We ran rev-vdW-DF2 on Ga2TeSe (space group P3m1) and found that its volume is 28 A^3/atom.
When TiSnSe₄ (space group Imma) is calculated with DFT (PBE), the density of states N(E) averaged over approximately E_F ± 0.4 eV is 0.366 states/eV per atom.
When TiCo (space group P4/nmm) is calculated with DFT (PBE) (remark: doubtful: it includes the strain energy of another functional's geometry), the formation energy is -0.2 eV per atom. Measurements on TiCo (Pm-3m) find a formation enthalpy of -82.6 kJ/mol (298 K, direct synthesis calorimetry).
We ran PET-OMat-S (machine-learned potential) on Li2AgSn (space group Fm-3m) and found that its bulk elastic modulus is 42 GPa.